LDA predicts that MoTa (space group #65) has a density of states within about 0.2 eV of the Fermi level of 0.620 states/eV per atom and a mean Fermi velocity of 7.381 10⁵ m/s. PBEsol gives CMoN2Ti2 (space group #156) a density of states within about 0.2 eV of the Fermi level of 0.461 states/eV per atom, a shear modulus (Hill average) of 185.2 GPa, a Young's modulus (Hill average) of 463.0 GPa, an elastic constant C11 of 551.5 GPa, an elastic constant C12 of 158.3 GPa and an elastic constant C13 of 214.1 GPa. PBE gives fluorite-type copper dialuminide a density of states within about 0.2 eV of the Fermi level of 0.285 states/eV per atom and a mean Fermi velocity of 11.37 10⁵ m/s. PBEsol predicts that Lu (lutetium) (space group #194) has a density of states within about 0.2 eV of the Fermi level of 1.634 states/eV per atom, a mean Fermi velocity of 3.053 10⁵ m/s, a Drude plasma energy (mean over directions) of 4.385 eV, a Drude plasma energy (in the basal plane) of 3.714 eV, a Drude plasma energy (along c) of 5.486 eV and a resistivity times mean free path, ρλ (mean over directions) of 9.428 10⁻¹⁶ Ω m². r2SCAN+rVV10 gives Cu2ZnZr (space group #225) a density of states within about 0.2 eV of the Fermi level of 0.307 states/eV per atom and a mean Fermi velocity of 5.950 10⁵ m/s. PBEsol gives RuO2 (ruthenium dioxide) (space group #136) (uniaxial strain ε = +2.25% along [110]) a density of states within about 0.2 eV of the Fermi level of 0.618 states/eV per atom, a Drude plasma energy (mean over directions) of 3.665 eV, a resistivity times mean free path, ρλ (mean over directions) of 11.17 10⁻¹⁶ Ω m², an energy relative to the unstrained cell of 6.905 meV/atom and a uniaxial stress, positive in tension of 9.288 GPa. In experiments on unstrained RuO2 (P42/mnm), the plasma energy is 5.22 eV (Drude term of Drude-Lorentz fit, bulk). LDA+SOC predicts that C2TaV (space group #164) (cell parameters taken from MoVC2) has a density of states within about 0.2 eV of the Fermi level of 0.639 states/eV per atom and a mean Fermi velocity of 3.484 10⁵ m/s. RPBE predicts that CuGaNi (space group #156) has a density of states within about 0.2 eV of the Fermi level of 0.550 states/eV per atom and a mean Fermi velocity of 4.845 10⁵ m/s. r2SCAN predicts that ZrTa2C3 (space group P-3m1) has a density of states within about 0.2 eV of the Fermi level of 0.273 states/eV per atom. PBEsol predicts that LaAg3B2 (space group P6/mmm) has a density of states within about 0.2 eV of the Fermi level of 0.469 states/eV per atom, a shear modulus (Hill average) of 55.86 GPa, a Young's modulus (Hill average) of 146.5 GPa, an elastic constant C11 of 193.8 GPa, an elastic constant C12 of 89.18 GPa and an elastic constant C13 of 106.5 GPa. PBEsol gives MoNiAl2 (space group Fm-3m) a density of states within about 0.2 eV of the Fermi level of 0.847 states/eV per atom and a mean Fermi velocity of 3.800 10⁵ m/s. LDA predicts that fcc copper has a density of states within about 0.2 eV of the Fermi level of 0.297 states/eV per atom and a mean Fermi velocity of 10.97 10⁵ m/s. PBEsol predicts that Al2Ge2Sr (space group #164) (cell parameters taken from SrAl2Si2) has a density of states within about 0.2 eV of the Fermi level of 0.120 states/eV per atom, a Drude plasma energy (mean over directions) of 1.750 eV, a Drude plasma energy (along c) of 1.110 eV, a resistivity times mean free path, ρλ (mean over directions) of 79.53 10⁻¹⁶ Ω m², a resistivity times mean free path, ρλ (in the basal plane) of 63.35 10⁻¹⁶ Ω m² and a resistivity times mean free path, ρλ (along c) of 162.6 10⁻¹⁶ Ω m². LDA predicts that TiAl3 (space group Cmmm) has a density of states within about 0.2 eV of the Fermi level of 0.546 states/eV per atom and a mean Fermi velocity of 4.475 10⁵ m/s. r2SCAN predicts that AlRu (space group #194) (cell parameters taken from AlCu) has a density of states within about 0.2 eV of the Fermi level of 0.716 states/eV per atom, a mean Fermi velocity of 4.660 10⁵ m/s, a shear modulus (Hill average) of 117.6 GPa, a Young's modulus (Hill average) of 305.4 GPa, an elastic constant C11 of 430.6 GPa and an elastic constant C12 of 184.8 GPa. As measured, unstrained AlRu (Pm-3m) has a shear modulus of 106 GPa (polycrystal, experimental column of Table 8) and a Young's modulus of 271 GPa (polycrystal, experimental column of Table 8). r2SCAN gives B2 ScCu (space group Pm-3m) a density of states within about 0.2 eV of the Fermi level of 0.630 states/eV per atom, a Drude plasma energy (mean over directions) of 5.534 eV and a resistivity times mean free path, ρλ (mean over directions) of 9.401 10⁻¹⁶ Ω m².